When epsilon-FeSi-type nickel monosilicide (+2.4% isotropic strain within the (001) plane) is calculated with DFT (PBEsol), the calculated bandgap is 0.00 eV. When unstrained NiSi (Pnma) is measured, the band gap is 0 eV (a metal, no gap).

We ran DFT (PBE) on CrMoN2 (P-3m1) (ordered P-3m1 structure with 62% unlike-atom pairs) (remark: doubtful: the cells may differ in a second way, such as a distortion that only some of them made, so their differences needn't come from the stated change) and found that its ΔEf is -0.44 eV per atom.